MACE-MPA-0 (machine-learned potential) run on Mg4CsSb3 (space group No. 123), at 2 gigapascals finished: volume per atom = 31 A^3/atom
DFT-r2SCAN run on Sr5AsP7 (space group No. 8) finished: hole eff. mass (directional harmonic avg.) = 0.688 m0
DFT-PBEsol run on Li3NaCl4 (space group No. 44) finished: effective mass of electrons = 0.49 m0
DFT-r2SCAN run on In3Zn3As2PTe3 (space group No. 8) finished: hole eff. mass (directional harmonic avg.) = 0.484 m0, highest Γ-point phonon frequency of the simulation cell = 316.6 1/cm, mixing enthalpy with respect to R3m ZnInAsTe and R3m ZnInPTe = -0.001 meV/atom
DFT-PBEsol run on HgZnSSe (space group No. 9) (remark: doubtful: the gap is so narrow that the bands may be inverted) finished: hole eff. mass (directional harmonic avg.) = 0.076 m0
vdW-DF3-opt2 run on strontium telluride (SrTe) (space group No. 221), in the BaTe lattice finished: calculated VBM–CBM gap = 0.5 eV [lab value: unstrained SrTe (Fm-3m): smallest direct gap 3.6 eV (optical spectroscopy)]
DFT-r2SCAN run on Ba4AsSe2F (space group P2/m) finished: min. optical phonon freq. at Γ (imag. as negative) = -77.58 1/cm
DFT-PBEsol run on vanadium(III) fluoride (VF3) (space group No. 221) finished: calculated VBM–CBM gap = 0.0 eV